Simulation summary

Compound & experimental value & Method & Isotropic shear modulus [GPa] & Isotropic Young's modulus [GPa] & Isotropic Poisson's ratio & Elastic constant C11 [GPa] & Elastic constant C12 [GPa] & Elastic constant C13 [GPa] \\
\hline
antifluorite magnesium stannide & shear modulus 34.2 GPa (Voigt average from measured stiffnesses), C11 82.4 GPa, C12 20.8 GPa (sound velocities) & r2SCANh & 37.0 & 88.2 & 0.192 & 91.2 & 26.0 & 26.0 \\